Crystal & Space group & Case & measured & Functional & Remark & Result \\
\hline
rhombohedral Cr$_2$S$_3$ & R$\bar{3}$ & at 300 K & Cr2S3 (phase not stated): thermal conductivity = 2.43 W/(m K) & r2SCAN meta-GGA & - & lattice thermal conductivity 15 W/(m K); isotopically pure lattice thermal conductivity 16 W/(m K); lattice thermal conductivity in 100 nm grains 8.2 W/(m K); lattice thermal diffusivity 7.3 mm²/s; isochoric heat capacity 2.11 MJ/(m³ K); heat capacity weighted anharmonic linewidth percent of frequency 0.54 \\
γ-LiFeO$_2$ & I4$_1$/amd & at 300 K & - & r2SCAN+U & - & lattice thermal conductivity 7.6 W/(m K); isotopically pure lattice thermal conductivity 7.6 W/(m K); lattice thermal conductivity in 100 nm grains 4.3 W/(m K); lattice thermal diffusivity 2.1 mm²/s; isochoric heat capacity 3.56 MJ/(m³ K); heat capacity weighted anharmonic linewidth percent of frequency 5.7 \\
Y5Ru2O12 & C2/m & at 600 K & - & r2SCAN meta-GGA & - & lattice thermal conductivity 5.2 W/(m K); isotopically pure lattice thermal conductivity 5.2 W/(m K); lattice thermal conductivity in 100 nm grains 3.8 W/(m K); lattice thermal diffusivity 1.8 mm²/s; isochoric heat capacity 2.95 MJ/(m³ K); heat capacity weighted anharmonic linewidth percent of frequency 3.0 \\
Ni$_2$FeAsO$_6$ & R3 & at 600 K & - & r2SCAN+U & - & lattice thermal conductivity 6.6 W/(m K); isotopically pure lattice thermal conductivity 6.7 W/(m K); lattice thermal conductivity in 100 nm grains 4.8 W/(m K); lattice thermal diffusivity 1.7 mm²/s; isochoric heat capacity 3.92 MJ/(m³ K); heat capacity weighted anharmonic linewidth percent of frequency 2.9 \\
ZnBeSe$_2$ & Cm & at 300 K & - & r2SCAN meta-GGA & - & lattice thermal conductivity (a) 15 W/(m K); lattice thermal conductivity (b) 19 W/(m K); lattice thermal conductivity (c) 15 W/(m K) \\
LaY$_7$O$_{12}$ & I2$_1$2$_1$2$_1$ & at 600 K & - & r2SCAN meta-GGA & - & lattice thermal conductivity (a) 4.5 W/(m K); lattice thermal conductivity (b) 4.2 W/(m K); lattice thermal conductivity (c) 4.4 W/(m K) \\
RhPTe & Pbca & at 600 K & - & r2SCAN meta-GGA & - & lattice thermal conductivity (a) 9.9 W/(m K); lattice thermal conductivity (b) 11 W/(m K); lattice thermal conductivity (c) 7.8 W/(m K) \\
BiB2O4F & P32 & at 300 K & - & r2SCAN meta-GGA & - & lattice thermal conductivity (a) 2.1 W/(m K); lattice thermal conductivity (b) 2.1 W/(m K); lattice thermal conductivity (c) 3.2 W/(m K) \\
TlSc$_3$(BO$_3$)$_4$ & R32 & at 600 K & - & r2SCAN meta-GGA & - & lattice thermal conductivity 2.1 W/(m K); isotopically pure lattice thermal conductivity 2.1 W/(m K); lattice thermal conductivity in 100 nm grains 2.0 W/(m K); lattice thermal diffusivity 0.65 mm²/s; isochoric heat capacity 3.26 MJ/(m³ K); heat capacity weighted anharmonic linewidth percent of frequency 5.2 \\
barium tetragermanate-type BaSi$_4$O$_9$ & P321 & at 600 K & - & r2SCAN meta-GGA & - & lattice thermal conductivity 3.7 W/(m K); isotopically pure lattice thermal conductivity 3.7 W/(m K); lattice thermal conductivity in 100 nm grains 3.2 W/(m K); lattice thermal diffusivity 1.2 mm²/s; isochoric heat capacity 3.02 MJ/(m³ K); heat capacity weighted anharmonic linewidth percent of frequency 1.8 \\
Li$_5$TcO$_6$ & C2/m & at 300 K & - & r2SCAN meta-GGA & - & lattice thermal conductivity (a) 4.4 W/(m K); lattice thermal conductivity (b) 4.2 W/(m K); lattice thermal conductivity (c) 4.0 W/(m K) \\
BiScO$_3$ & C2/c & at 300 K & - & r2SCAN meta-GGA & - & lattice thermal conductivity 2.5 W/(m K); isotopically pure lattice thermal conductivity 2.5 W/(m K); lattice thermal conductivity in 100 nm grains 2.0 W/(m K); lattice thermal diffusivity 1.0 mm²/s; isochoric heat capacity 2.45 MJ/(m³ K); heat capacity weighted anharmonic linewidth percent of frequency 3.0 \\
ordered GeTe$_{0.5}$Se$_{0.5}$ & Pm & at 300 K & GeTe0.5Se0.5 (alloy, R3m): thermal conductivity = 1 W/(m K) (300 K, less the electrons' part) & r2SCAN+rVV10 & - & lattice thermal conductivity 2.7 W/(m K); isotopically pure lattice thermal conductivity 2.7 W/(m K); lattice thermal conductivity in 100 nm grains 2.3 W/(m K); lattice thermal diffusivity 1.7 mm²/s; isochoric heat capacity 1.58 MJ/(m³ K); heat capacity weighted anharmonic linewidth percent of frequency 2.3 \\
Mo$_2$Ga$_2$C & P6$_3$/mmc & at 600 K & - & r2SCAN meta-GGA & metallic, and in good metals electrons carry most of the heat; by r2SCAN, their part is 27 W/(m K) at 300 K; the lattice part leaves out scattering by electrons, so may be too high & lattice thermal conductivity 4.0 W/(m K); isotopically pure lattice thermal conductivity 4.1 W/(m K); lattice thermal conductivity in 100 nm grains 3.1 W/(m K); lattice thermal diffusivity 1.5 mm²/s; isochoric heat capacity 2.74 MJ/(m³ K); heat capacity weighted anharmonic linewidth percent of frequency 2.7 \\
Rb$_3$TlIn$_2$O$_6$ & C2/m & at 300 K & - & r2SCAN meta-GGA & - & lattice thermal conductivity 4.5 W/(m K); isotopically pure lattice thermal conductivity 4.5 W/(m K); lattice thermal conductivity in 100 nm grains 3.3 W/(m K); lattice thermal diffusivity 2.0 mm²/s; isochoric heat capacity 2.28 MJ/(m³ K); heat capacity weighted anharmonic linewidth percent of frequency 2.8 \\
ThWO$_4$(TeO$_3$) & P2$_1$/c & at 600 K & - & r2SCAN meta-GGA & - & lattice thermal conductivity (a) 1.8 W/(m K); lattice thermal conductivity (b) 1.1 W/(m K); lattice thermal conductivity (c) 1.0 W/(m K) \\
Ce3Cu3Sb4 & I-43d & at 600 K & - & r2SCAN meta-GGA & - & lattice thermal conductivity 1.3 W/(m K); isotopically pure lattice thermal conductivity 1.3 W/(m K); lattice thermal conductivity in 100 nm grains 1.1 W/(m K); lattice thermal diffusivity 0.77 mm²/s; isochoric heat capacity 1.74 MJ/(m³ K); heat capacity weighted anharmonic linewidth percent of frequency 2.7 \\
Sr$_2$MnO$_3$F & P4/nmm & at 300 K & - & r2SCAN+U & - & lattice thermal conductivity 3.0 W/(m K); isotopically pure lattice thermal conductivity 3.0 W/(m K); lattice thermal conductivity in 100 nm grains 2.5 W/(m K); lattice thermal diffusivity 1.2 mm²/s; isochoric heat capacity 2.54 MJ/(m³ K); heat capacity weighted anharmonic linewidth percent of frequency 5.2 \\
Sr$_2$ZnBiN & P2$_1$/m & at 600 K & - & r2SCAN+rVV10 & - & lattice thermal conductivity 1.1 W/(m K); isotopically pure lattice thermal conductivity 1.1 W/(m K); lattice thermal conductivity in 100 nm grains 0.87 W/(m K); lattice thermal diffusivity 0.69 mm²/s; isochoric heat capacity 1.59 MJ/(m³ K); heat capacity weighted anharmonic linewidth percent of frequency 6.1 \\
wurtzite-derived ZnSiN$_2$ & - & at 600 K & - & r2SCAN meta-GGA & - & lattice thermal conductivity (a) 20 W/(m K); lattice thermal conductivity (b) 21 W/(m K); lattice thermal conductivity (c) 23 W/(m K) \\
C-type La$_2$O$_3$ & - & at 600 K & - & r2SCAN meta-GGA & - & lattice thermal conductivity 3.4 W/(m K); isotopically pure lattice thermal conductivity 3.4 W/(m K); lattice thermal conductivity in 100 nm grains 2.5 W/(m K); lattice thermal diffusivity 1.6 mm²/s; isochoric heat capacity 2.17 MJ/(m³ K); heat capacity weighted anharmonic linewidth percent of frequency 5.2 \\
K$_2$SrZn$_2$O$_4$ & C2/m & at 300 K & - & r2SCAN meta-GGA & - & lattice thermal conductivity 2.8 W/(m K); isotopically pure lattice thermal conductivity 2.8 W/(m K); lattice thermal conductivity in 100 nm grains 2.1 W/(m K); lattice thermal diffusivity 1.3 mm²/s; isochoric heat capacity 2.15 MJ/(m³ K); heat capacity weighted anharmonic linewidth percent of frequency 5.2 \\
Ca2Mo3O8 & P-1 & at 600 K & - & r2SCAN+U & - & lattice thermal conductivity 3.8 W/(m K); isotopically pure lattice thermal conductivity 3.8 W/(m K); lattice thermal conductivity in 100 nm grains 3.1 W/(m K); lattice thermal diffusivity 1.3 mm²/s; isochoric heat capacity 2.87 MJ/(m³ K); heat capacity weighted anharmonic linewidth percent of frequency 3.5 \\
paramontroseite VO2 & Pnma & at 300 K & VO2 (P21/c): thermal conductivity = 3.5 W/(m K) (polycrystal, 99% dense, 295 K, laser flash) & r2SCAN+U & - & lattice thermal conductivity (a) 11 W/(m K); lattice thermal conductivity (b) 18 W/(m K); lattice thermal conductivity (c) 7.7 W/(m K) \\